Task: estimate the DFT-HSE06 result for HgMgSe2 (space group Pmc21).
Answer: calculated smallest valence-to-conduction band gap at the same k-point 1.598 eV

Task: estimate the DFT-PBEsol result for Sr2SiF8 (space group C2/m).
Answer: calculated smallest valence-to-conduction band gap at the same k-point 6.765 eV

Q: What does DSH give for K2TlAsF6 (space group R3)?
A: The calculated smallest valence-to-conduction band gap at the same k-point is 7.836 eV.

Q: What does HISS+SOC give for SnV2O6 (space group C2/c) (constrained to the SnNb2O6 lattice)?
A: The calculated smallest valence-to-conduction band gap at the same k-point is 2.016 eV.

Q: What does DFT-HSE06 give for Au2ZnSiSe4 (space group I-4)?
A: The calculated smallest valence-to-conduction band gap at the same k-point is 0.841 eV.

Q: What does DFT-HSE06 give for NaSnH (space group P21/m)?
A: The calculated smallest valence-to-conduction band gap at the same k-point is 0.339 eV.

Q: What does DD-r2SCANH give for bismuth sulfobromide (space group P21/m) (-0.8% (100) biaxial strain)?
A: The calculated smallest valence-to-conduction band gap at the same k-point is 3.009 eV.
As measured, BiSBr (Pnma) has a smallest direct gap of 2.03 eV (film, photothermal deflection spectroscopy).

Task: estimate the r2SCANh result for zinc-blende MgSe (space group F-43m) (at 1 GPa).
Answer: calculated smallest valence-to-conduction band gap at the same k-point 3.973 eV
In experiments on MgSe (zinc blende, F-43m) at ambient pressure, the band gap is 4.05 eV (300 K).

Q: What does HSE12 give for K2TeBr3Cl3 (space group Cm)?
A: The calculated smallest valence-to-conduction band gap at the same k-point is 3.605 eV and the direction-averaged hole mass mh (harmonic mean) is 2.119 mₑ.

Q: What does DFT-HSE06 give for K2Na2OSe (space group P4mm) (+1.6% biaxial strain in the (100) plane, other dimensions held)?
A: The calculated smallest valence-to-conduction band gap at the same k-point is 2.678 eV.

Task: estimate the DD-PBE0+SOC result for LiAgGa2S4 (space group I-42m).
Answer: calculated smallest valence-to-conduction band gap at the same k-point 2.826 eV

Q: What does WC give for magnesium tetraphosphide (space group P21/c)?
A: The calculated smallest valence-to-conduction band gap at the same k-point is 0.619 eV.

Task: estimate the evGW0@r2SCAN result for BaSiN2 (space group I-42d) (+2.4% (110) biaxial strain).
Answer: calculated smallest valence-to-conduction band gap at the same k-point 3.816 eV
In experiments on unstrained BaSiN2 (Cmce), the band gap is 4.1 eV (powder, diffuse reflectance).

Q: What does DFT-HSE06 give for MgCd2S2Se (space group I-4m2) (+2.4% biaxial strain in the (001) plane, other dimensions held)?
A: The calculated smallest valence-to-conduction band gap at the same k-point is 2.274 eV.

Q: What does DD-PBE0 give for monoclinic silicon arsenide (space group C2/m) (at a pressure of 6 GPa)?
A: The calculated smallest valence-to-conduction band gap at the same k-point is 0.734 eV.
Experiment gives SiAs (C2/m) at ambient pressure a band gap of 1.45 eV (powder, diffuse reflectance).

Task: estimate the DFT-HSE06 result for Ag3BiS4 (space group I-42m) (remark: doubtful).
Answer: calculated smallest valence-to-conduction band gap at the same k-point 0.241 eV

Q: What does DFT-HSE06 give for Sn2Pb3Se2Te3 (space group R3m) (uniaxial [1-100] strain of -0.8%)?
A: The calculated smallest valence-to-conduction band gap at the same k-point is 0.586 eV.

Task: estimate the DFT-HSE06 result for ordered MgS0.2Se0.2Te0.6 (space group R3m) (uniaxial [0001] strain of +1.6%).
Answer: calculated smallest valence-to-conduction band gap at the same k-point 2.423 eV

Q: What does CAM-B3LYP give for calcium pyroniobate (space group C2/m)?
A: The calculated smallest valence-to-conduction band gap at the same k-point is 9.041 eV.

Q: What does DFT-HSE06 give for Al4NP3 (space group Amm2) (on the lattice of Ga4NP3)?
A: The calculated smallest valence-to-conduction band gap at the same k-point is 0.490 eV.

Task: estimate the DFT-HSE06 result for SrCdOTe (space group P63mc).
Answer: calculated smallest valence-to-conduction band gap at the same k-point 2.026 eV, direction-averaged hole mass mh (harmonic mean) 0.341 mₑ, Hill shear modulus 20.93 GPa, VRH-averaged elastic modulus E 54.45 GPa, C11 79.73 GPa and C12 36.80 GPa

Task: estimate the DFT-PBEsol result for AgCd2GaTe4 (space group I-42m) (+0.5% (001) biaxial strain).
Answer: calculated smallest valence-to-conduction band gap at the same k-point 0.426 eV

Q: What does DFT-HSE06 give for Ba4PBiO (space group I4mm)?
A: The calculated smallest valence-to-conduction band gap at the same k-point is 1.112 eV.

Q: What does DFT-HSE06 give for ordered In0.25Al0.75N (space group Amm2) (uniaxial [100] strain of -2.4%)?
A: The calculated smallest valence-to-conduction band gap at the same k-point is 3.086 eV.